{"compound": "half-Heusler LuNiSb", "space_group": "F-43m", "method": "r²SCAN", "remark": "without LO-TO splitting", "top zone-centre optical mode [cm-1]": 190}
{"compound": "Fr2BaCl4", "space_group": "I4/mmm", "system": "on the lattice of Fr2PbCl4", "method": "HSE", "remark": "without LO-TO splitting", "top zone-centre optical mode [cm-1]": 286}
{"compound": "Ga1 Ge1 In1 N4 Zn1", "space_group": "Pm", "system": "lattice fixed to that of ZnInGaSnN4", "method": "r²SCAN", "remark": "without LO-TO splitting", "top zone-centre optical mode [cm-1]": 681}
{"compound": "Br6 F3 Lu2 Y1", "space_group": "C2/m", "system": "+0.5% [001] uniaxial strain", "method": "HSE06+D3(BJ)", "remark": "without LO-TO splitting", "top zone-centre optical mode [cm-1]": 522}
{"compound": "As1 N2 Nb1 Ta2", "space_group": "Amm2", "method": "GGA-PBEsol", "remark": "without LO-TO splitting", "top zone-centre optical mode [cm-1]": 513}
{"compound": "Bi2 O6 Sr1 Zr1", "space_group": "R3", "method": "r²SCAN", "remark": "without LO-TO splitting", "top zone-centre optical mode [cm-1]": 619}
{"compound": "Au1 B4 Ba2 Pt2 Rh1", "space_group": "C222", "method": "GGA-PBEsol", "remark": "without LO-TO splitting", "top zone-centre optical mode [cm-1]": 574}
{"compound": "Al4P3As", "space_group": "Amm2", "method": "r²SCAN", "remark": "without LO-TO splitting", "top zone-centre optical mode [cm-1]": 431}
{"compound": "GeSi6C7", "space_group": "I-4m2", "method": "r²SCAN", "remark": "without LO-TO splitting", "top zone-centre optical mode [cm-1]": 951}
{"compound": "Ti5MoCo4", "space_group": "P4/mmm", "system": "-1.5% biaxial strain in the (110) plane", "method": "GGA-PBEsol", "remark": "without LO-TO splitting", "top zone-centre optical mode [cm-1]": 351}
{"compound": "strontium monotelluride (SrTe)", "space_group": "P6_3/mmc", "system": "at 3 GPa", "method": "r²SCAN", "remark": "without LO-TO splitting", "top zone-centre optical mode [cm-1]": 177}
{"compound": "Mo1 Se4 Sr1", "space_group": "I4_1/a", "method": "LDA+U", "remark": "without LO-TO splitting", "top zone-centre optical mode [cm-1]": 352}
{"compound": "NbAl7", "space_group": "Fm-3m", "method": "PET-OMat-S (machine-learned potential)", "remark": "without LO-TO splitting", "top zone-centre optical mode [cm-1]": 337}
{"compound": "La2 Mg1 O6 Zr1", "space_group": "R-3", "method": "B3LYP", "remark": "without LO-TO splitting", "top zone-centre optical mode [cm-1]": 692}
{"compound": "Hg2 Mg1 Te6 Zn3", "space_group": "P3m1", "system": "-2.4% [0001] uniaxial strain", "method": "HSE", "remark": "without LO-TO splitting", "top zone-centre optical mode [cm-1]": 280}
{"compound": "NiAgAl", "space_group": "Cmcm", "method": "r²SCAN", "remark": "doubtful: it relaxed to a cell whose proportions differ from the given one's by over 8%; without LO-TO splitting", "top zone-centre optical mode [cm-1]": 345}
{"compound": "C1 Ga1 Gd3", "space_group": "Pm-3m", "method": "optPBE-vdW", "remark": "without LO-TO splitting", "top zone-centre optical mode [cm-1]": 268}
{"compound": "Al1 In3 Se4", "space_group": "Pm-3m", "method": "PET-OMat-S (machine-learned potential)", "remark": "without LO-TO splitting", "top zone-centre optical mode [cm-1]": 136}
{"compound": "O6 Pb1 Ra1 W1", "space_group": "P312", "method": "r²SCAN", "remark": "without LO-TO splitting", "top zone-centre optical mode [cm-1]": 764}
{"compound": "silver(I) iodide (AgI)", "space_group": "P-3m1", "experimental value": "AgI (P63mc): highest zone-centre phonon = 112 cm⁻¹ (nanostructure, Raman scattering)", "method": "vdW-DF3-opt1", "remark": "without LO-TO splitting", "top zone-centre optical mode [cm-1]": 122}
{"compound": "Cu1 Ni4 Ti1", "space_group": "F-43m", "system": "lattice fixed to that of ScNi4Cu", "method": "r²SCAN", "remark": "without LO-TO splitting", "top zone-centre optical mode [cm-1]": 404}
{"compound": "Ca2 In1 Zn2", "space_group": "Immm", "method": "PET-MAD-S 1.6 (machine-learned potential)", "remark": "without LO-TO splitting", "top zone-centre optical mode [cm-1]": 195}
{"compound": "In1 S3 Sb1", "space_group": "Cmc2_1", "system": "lattice fixed to that of InAsS3", "method": "r2SCAN+D3(BJ)", "remark": "without LO-TO splitting", "top zone-centre optical mode [cm-1]": 346}
{"compound": "Na3Li3TePo2", "space_group": "Imm2", "system": "+1.5% uniaxial strain along [001]", "method": "r²SCAN", "remark": "without LO-TO splitting", "top zone-centre optical mode [cm-1]": 256}
{"compound": "Cu1 Rh1 Zr4", "space_group": "Cmmm", "system": "lattice fixed to that of Ti4RhCu", "method": "r²SCAN", "remark": "without LO-TO splitting", "top zone-centre optical mode [cm-1]": 317}
{"compound": "Ba1 Cu1 Ir2", "space_group": "R3m", "system": "under biaxial strain of -3.6% in the (0001) plane", "method": "HSE", "remark": "without LO-TO splitting", "top zone-centre optical mode [cm-1]": 239}
{"compound": "Au1 La2", "space_group": "P-3m1", "system": "lattice fixed to that of La2Ir", "method": "GGA-PBEsol", "remark": "without LO-TO splitting", "top zone-centre optical mode [cm-1]": 109}
{"compound": "As1 B5 P3 Sb1", "space_group": "R3m", "method": "GGA-PBEsol", "remark": "without LO-TO splitting", "top zone-centre optical mode [cm-1]": 782}
{"compound": "Si3GeTe4I4", "space_group": "P1", "system": "-0.75% biaxial strain in the (010) plane", "method": "rVV10", "remark": "without LO-TO splitting", "top zone-centre optical mode [cm-1]": 452}
{"compound": "Pb2 S3", "space_group": "C2/m", "method": "DFT-LDA", "remark": "without LO-TO splitting", "top zone-centre optical mode [cm-1]": 407}
{"compound": "Cd4 S1 Se1 Te2", "space_group": "R3m", "method": "Stillinger-Weber (force field)", "remark": "without LO-TO splitting", "top zone-centre optical mode [cm-1]": 343}
{"compound": "Au1 Mg1 Zn1 Zr1", "space_group": "F-43m", "system": "lattice fixed to that of MgZrAuAg", "method": "HSE", "remark": "without LO-TO splitting", "top zone-centre optical mode [cm-1]": 232}